Calculated properties

When CCa (space group #12) is calculated with linear response in PBEsol, the electron-phonon coupling strength is 0.35.
We ran linear response in PBEsol on B2 AlY and found that its electron-phonon coupling strength is 0.21.
We ran linear response in PBEsol on Al2CaLiSi2 (space group #194) and found that its electron-phonon coupling strength is 0.37.
We ran linear response in PBEsol on Hg2KMg2 (space group #139) and found that its electron-phonon coupling strength is 0.47.
When BaPdH2 (space group P4/mmm) is calculated with linear response in PBEsol, the electron-phonon coupling strength is 0.38.
When S5Sc4Tb (space group #166) is calculated with linear response in r²SCAN, the electron-phonon coupling strength is 0.86.
We ran linear response in PBEsol on LiRuSc2 (space group #225) and found that its electron-phonon coupling strength is 0.36.
We ran linear response in PBEsol on CaHgIn2 (space group Cmcm) and found that its electron-phonon coupling strength is 0.59.
We ran linear response in PBEsol on OsTaV2 (space group #216) and found that its electron-phonon coupling strength is 0.20.
When rock salt CHf (space group #225) is calculated with linear response in PBEsol, the electron-phonon coupling strength is 0.18.
We ran linear response in PBEsol on Ac2NiPd (space group #38) and found that its electron-phonon coupling strength is 0.41.
We ran linear response in PBEsol on GaHf2Ta5 (space group #123) and found that its electron-phonon coupling strength is 0.97.
When BaPd (space group #194) is calculated with linear response in PBEsol, the electron-phonon coupling strength is 0.12.
We ran linear response in PBEsol on GaGeSr (space group #156) and found that its electron-phonon coupling strength is 1.46. As measured, GaGeSr (alloy, P6/mmm) has an electron–phonon coupling constant of 0.53 (by McMillan's formula, McMillan formula from Tc and Debye temperature).
We ran linear response in PBEsol on Cu3Au-type InZr3 and found that its electron-phonon coupling strength is 0.39.
When Hg2Sr (space group #74) is calculated with linear response in PBEsol, the electron-phonon coupling strength is 0.53.
When AgLi2Si2 (space group #141) is calculated with linear response in PBEsol, the electron-phonon coupling strength is 0.28.
When B4Ir5Sr2 (space group #69) is calculated with linear response in r²SCAN, the electron-phonon coupling strength is 0.71.
We ran linear response in r²SCAN on InLaPd (space group #189) and found that its electron-phonon coupling strength is 1.10. When InLaPd (P-62m) is measured, the electron–phonon coupling constant is 0.57 (polycrystal, by McMillan's formula, McMillan formula from Tc and calorimetric Debye temperature).
We ran linear response in PBEsol on AuCu3-type Ga3Sc and found that its electron-phonon coupling strength is 0.53. Experimentally, it has an electron–phonon coupling constant of 0.45 (by McMillan's formula, inverted McMillan formula from Tc and the Debye temperature).
When H3LuRh (space group #221) is calculated with linear response in PBEsol, the electron-phonon coupling strength is 0.72.
We ran linear response in PBEsol on half-Heusler CuMgSb (space group #216) and found that its electron-phonon coupling strength is 0.13.
When Li2Na (space group #227) is calculated with linear response in PBEsol, the electron-phonon coupling strength is 0.24.
When MoTi (space group #74) is calculated with linear response in PBEsol, the electron-phonon coupling strength is 0.72.